Computed values

At the GLLB-SC level, MgZnO2 [Cm] (+2% biaxial strain in the (010) plane) shows a m<sub>h</sub>* (harmonic average over directions) of 1.192 mₑ. At the SevenNet-l3i5 (machine-learned potential) level, monoclinic HgZn<sub>5</sub>Se<sub>6</sub> (mercury zinc selenide) [Pm] shows a V/N of 24.8 Å³/atom. At the GFN1-xTB (tight binding) level, wurtzite InP [P6<sub>3</sub>mc] shows a bulk modulus B of 68 GPa. Measurements on InP (F-43m) find a bulk modulus of 71 GPa (from measured elastic constants). According to DFT-PBE, orthorhombic Ru-Pt-Ag compound Ru<sub>5</sub>Pt<sub>3</sub>Ag<sub>2</sub> [Cmmm] has a lattice parameter a of 3.875 Å, a unit cell dimension b of 19.43 Å, a length of lattice vector c of 3.998 Å, a ρ of 14.41 g/cm³, a mean nearest-neighbor separation of 2.710 Å and a d<sub>min</sub>(Pt–first shell) of 2.726 Å.